| Formula | Space group | Functional | V/N [Å^3/atom] | expt. |
|---|---|---|---|---|
| tetragonal Ti3Ge3Sb2As | P4/nmm | r2SCAN meta-GGA | 18.1 | - |
| rhombohedral ZnGeP2 | R3m | r2SCAN+rVV10 | 19.9 | ZnGeP2 (I-42d): volume = 20.05 Å³/atom (diffraction) |
| tetragonal Ba4AgMo5O20 | I41/a | r2SCAN+U | 15.9 | - |
| HgTiO3 | C2/c | r2SCAN meta-GGA | 13.7 | - |
| orthorhombic Ca2ZnAl | Pmc21 | r2SCAN meta-GGA | 27.5 | - |
| monoclinic CsGe3P3 | C2/m | r2SCAN+rVV10 | 25.7 | - |
| Y2O2(CO3) | Cmcm | r2SCAN meta-GGA | 12.1 | - |
| tetragonal MnNi12Ga2Sb | I4/mmm | r2SCAN meta-GGA | 11.5 | - |
| monoclinic GeO2 | C2/c | HSE06 hybrid DFT | 14.1 | GeO2 (P42/mnm): volume = 9.23 Å³/atom (diffraction) |
| orthorhombic TaVO4 | Cmmm | r2SCAN meta-GGA | 11.1 | - |
| rhombohedral Ba3Hf2TaNbO12 | R3m | HSE06 hybrid DFT | 14.3 | - |
| monoclinic SrLaO | C2/m | r2SCAN+rVV10 | 37.3 | - |
| rhombohedral Y2Cu2O2(OH)SeS | R-3m | r2SCAN+rVV10 | 14.7 | - |
| NiAs-type ScTe | P63/mmc | r2SCAN+rVV10 | 25.4 | - |
| SrSc7As4S4 | R-3m | r2SCAN meta-GGA | 20.2 | - |
| tetragonal NiFe4Te4 | I4/m | r2SCAN meta-GGA | 19.9 | - |
| orthorhombic LaScSeS2 | Pnma | HSE06 hybrid DFT | 24.0 | - |
| tetragonal TaPt4 | I4/m | r2SCAN meta-GGA | 15.6 | - |
| orthorhombic BeTiN2 | Pna21 | r2SCAN meta-GGA | 9.6 | - |
| orthorhombic YNi4Ru | Cmmm | r2SCAN meta-GGA | 14.1 | - |
| tetragonal ScTi4N4 | I4/m | r2SCAN meta-GGA | 10.9 | - |
| triclinic VPO2F6 | P1 | r2SCAN+rVV10 | 12.2 | - |
| orthorhombic CsPd4As2 | Cmmm | r2SCAN meta-GGA | 22.1 | - |
| trigonal InSiS3 | P-31m | optB86b-vdW | 21.9 | - |
| tetragonal Nd4Bi3Te | I4/mmm | r2SCAN+rVV10 | 33.3 | - |
| tetragonal Mn3Pt | P-4m2 | r2SCAN meta-GGA | 14.6 | Mn3Pt (Pm-3m): volume = 14.08 Å³/atom (diffraction) |
| Ca2Mg2ThGe3O12 | I41/acd | r2SCAN meta-GGA | 12.1 | - |
| rhombohedral Sc2Al2Si3 | R-3m | r2SCAN meta-GGA | 19.1 | - |
| triclinic LiCu3ZnSi2S7 | P1 | HSE06 hybrid DFT | 18.3 | - |
| tetragonal SrAg15ZnGa8Al7Se32 | P-4 | HSEsol | 24.4 | - |
| rhombohedral Tl2Bi3Te5 | R-3m | r2SCAN meta-GGA | 35.4 | - |
| tetragonal PtBe | P4/mmm | r2SCAN meta-GGA | 11.4 | - |